| Formula | Space group | System | Functional | Remark | Calculated smallest valence-to-conduction band gap at the same k-point [eV] | experiment |
|---|---|---|---|---|---|---|
| ordered Ga0.5Al0.5Sb | P3m1 | - | GW (G0W0 from PBE) | - | 0.851 | - |
| ordered In0.5Ga0.5P | P3m1 | - | B3PW91 | - | 1.584 | In0.5Ga0.5P (alloy, F-43m): band gap = 1.9 eV (295 K) |
| LaYGa2O6 | P4/mmm | external pressure of 6 GPa | HSE06@PBE | - | 5.359 | - |
| aluminum orthotantalate | P2/c | - | HSE06@PBE | - | 5.768 | - |
| rubidium hydride | Fm-3m | using the KH cell parameters | GW (G0W0 from PBE) | - | 5.017 | - |
| tetragonal yttrium oxide chloride | P4/nmm | +4.5% (110) biaxial strain | rSCAN | - | 5.166 | - |
| MgPbSn2O6 | R3 | - | HSE | - | 3.474 | - |
| SrCa2MgSi2 | Pmn21 | - | r²SCAN | - | 0.503 | - |
| ordered CdS0.25Se0.75 | Cm | - | PBE+D3 | - | 0.752 | - |
| ordered Ba0.5Sr0.5Hf0.5Zr0.5O3 | P2/m | external pressure of 4 GPa | r²SCAN | - | 4.116 | - |
| ZrI4 | P-43m | +2% biaxial strain in the (001) plane, other dimensions held | PBE0@PBE | - | 4.690 | - |
| RuSe2 | Pa-3 | - | GW (G0W0 from PBE) | doubtful: the gap is so narrow that the bands may be crossed or inverted | 0.299 | - |